DFT results

| formula | space group | case | experimental value | functional | remark | result |
|---|---|---|---|---|---|---|
| FeIrPtNi | P2/m | - | - | DFT-PBEsol | not the ground state | mean atomic volume 13.0 Å³ per atom |
| Cs2Ga2SO3 | R-3m | - | - | PW91 | - | CBM effective mass 0.22 m_0 |
| aluminum bromide | - | 2D sheet, on the lattice of IrBr3 | - | DFT-PBE | - | EA 2.91 eV |
| Ta3Nb2C5 | C2/m | +2.4% biaxial strain in the (010) plane, other dimensions held | - | PET-OMat-S (machine-learned potential) | - | strain energy per atom 26.86 meV per atom; mean in-plane stress (negative in compression) 15.14 GPa |
| RuNi3Si8 | Cmmm | - | - | DFT-PBE | - | DOS near EF (about ±0.4 eV) 0.234 states/eV per atom |
| ScZnAlO₄ | R3m | -2% biaxial strain in the (0001) plane | - | MACE-MPA-0 (machine-learned potential) | - | strain energy per atom 8.634 meV per atom; mean in-plane stress (negative in compression) -6.397 GPa |
| rhombohedral antimony | R3̄m | +0.5% uniaxial strain along [11-20] | unstrained Sb (trigonal, R-3m): a = 4.307, c = 11.273 Å; unstrained Sb (α, R-3m): density 6697 kg/m³ (298 K) | DFT-PBEsol | - | unit-cell parameter a 4.311 Å; unit-cell parameter c 11.00 Å; density 6.831 g/cm3; avg. NN distance rNN 2.917 Å; minimum first-shell coordination distance d_min of Sb 2.917 Å; distance from Sb to its farthest first-shell neighbor 3.289 Å |
| CdSnO3 | C2/m | -2% biaxial strain in the (001) plane | - | DFT-r2SCAN | - | CBM effective mass 0.20 m_0 |
| Si₇C | Cm | - | - | GFN1-xTB (tight binding) | - | mean atomic volume 19.0 Å³ per atom |
| TiSSe | P3m1 | - | - | PBE+D3(BJ) | - | density 4.467 g/cm3; avg. NN distance rNN 2.480 Å; unit-cell parameter a 3.379 Å; unit-cell parameter c 23.90 Å; average distance from the Ti site to its 6 nearest neighbors 2.494 Å |
| CdI2-type titanium ditelluride | - | - | volume 26.76 Å³/atom (diffraction) | PBE+D3(BJ) | - | mean atomic volume 25.1 Å³ per atom |
| ordered Mg₀.₂₅Zn₀.₇₅O | Pmm2 | at 20 GPa | - | DFT-PBE | - | mean atomic volume 11.0 Å³ per atom |
| La₂ScGaO₆ | P4/mmm | - | - | DFT-PBEsol | - | theoretical band gap 2.93 eV |
| ordered CdSe₀.₂₅Te₀.₇₅ | Pmm2 | -4.5% biaxial strain in the (100) plane, other dimensions held | - | HSE06@PBE | - | theoretical band gap 1.37 eV |
| FeNi7 | C2/m | - | - | EAM (force field) | - | Voigt–Reuss–Hill shear modulus 78.18 GPa; E_Hill 203.4 GPa |
| Sb2S3 | C2/m | - | Sb2S3 (Pnma): volume 24.37 Å³/atom (diffraction) | PBE+D3(BJ) | - | mean atomic volume 23.8 Å³ per atom |